{"formula": "CdZn3Se4", "sg": "I-42m, tetragonal", "xc": "HSE06", "calculated least direct gap [eV]": 2.16, "calculated band gap with spin-orbit coupling [eV]": 2.02, "measured": "CdZn3Se4 (alloy, F-43m): band gap = 2.46 eV (film, 15 K, photoluminescence)"}
{"formula": "KHg2AlTe4", "sg": "C222_1, orthorhombic", "xc": "HSE06", "calculated least direct gap [eV]": 1.26}
{"formula": "BeCl2 (beryllium dichloride)", "sg": "P4_2/nmc, tetragonal", "xc": "HSE06", "calculated least direct gap [eV]": 7.06}
{"formula": "anti-bixbyite triberyllium diphosphide", "xc": "HSE06", "calculated least direct gap [eV]": 1.46, "density [g/cm³]": 2.25, "energy above competing phases [meV/atom]": 30, "measured": "density = 2.24 g/cm³ (cubic, 298 K)"}
{"formula": "PbSb2O6-type calcium metaantimonate", "xc": "HSE06", "calculated least direct gap [eV]": 5.05, "calculated band gap with spin-orbit coupling [eV]": 4.75, "measured": "band gap = 3.6 eV (layered structure)"}
{"formula": "CaVO(AsO4)", "sg": "P21", "xc": "HSE06", "calculated least direct gap [eV]": 2.33}
{"formula": "Sc3TaS7", "sg": "R-3, rhombohedral", "xc": "HSE06", "calculated least direct gap [eV]": 1.37}
{"formula": "Cs4BeBiAs", "sg": "P2_1/m, monoclinic", "xc": "HSE06", "calculated least direct gap [eV]": 1.54, "calculated band gap with spin-orbit coupling [eV]": 1.19}
{"formula": "Be2SiS4", "sg": "I-42m, tetragonal", "xc": "r2SCAN+rVV10", "calculated least direct gap [eV]": 3.20}
{"formula": "HgZnTe2", "sg": "R3m, rhombohedral", "xc": "HSE06", "calculated least direct gap [eV]": 0.77, "density [g/cm³]": 6.74, "energy above competing phases [meV/atom]": 19}
{"formula": "Cs2Te (dicesium telluride)", "sg": "P4_2/mnm, tetragonal", "xc": "HSE06", "calculated least direct gap [eV]": 1.97, "measured": "Cs2Te (Pnma): band gap = 3.3 eV"}
{"formula": "PbTa2O6 (lead metatantalate)", "sg": "P4/mmm, tetragonal", "xc": "HSE06", "calculated least direct gap [eV]": 3.93}